Computed values

[DFT (r2SCAN)] InGaO3 (R-3, rhombohedral), biaxially strained by +1% in the (0001) plane: electron effective mass = 0.20 electron masses
[DFT (r2SCAN)] AlI3O9 (P6_3, hexagonal): lowest optical phonon at the zone centre (negative if imaginary) = 77.46 cm⁻¹, mean electronic relative permittivity = 3.768, long-wavelength refractive index (mean over directions) = 1.941, birefringence (extraordinary less ordinary index) = -0.089
[RPBE] Pt2AgCu3 (Pm, monoclinic): density of states within about 0.2 eV of the Fermi level = 0.379 states/eV per atom
[DFT (PBEsol)] RuNi2Cu (Cmmm), on the lattice of CoNi2Cu: density of states within about 0.2 eV of the Fermi level = 1.233 states/eV per atom, mean Fermi velocity = 2.652 10⁵ m/s, largest spin moment on one atom = 0.000 μB
[DFT (PBE)] Ta2O5 (tantala) (Cmmm, orthorhombic), under uniaxial strain of +4.5% in the [001] direction: volume = 15 Å³ per atom; vs lab value: unstrained Ta2O5 (Pmmm): volume = 12.73 Å³/atom (diffraction)
[PET-OMAD-S (machine-learned potential)] GeSi3 (P2/m, monoclinic): volume = 21 Å³ per atom
[HSE06@PBE] Pb2SSe, two-dimensional crystal, biaxial in-plane strain ε = +2%: computed band gap = 1.9 eV
[DFT (r2SCAN)] B2 AuCd (Pm-3m), -0.5% biaxial strain in the (110) plane: density = 13.64 g/cm³, mean distance to the nearest neighbour = 2.893 Å, shortest distance from Au to its first shell of neighbours = 2.893 Å, longest distance from Au to its first shell of neighbours = 2.912 Å, strain normal to the (110) plane = 0.463 %; vs lab value: unstrained AuCd (trigonal, P31m): density = 14.02 g/cm³ (298 K, X-ray density, X-ray diffraction)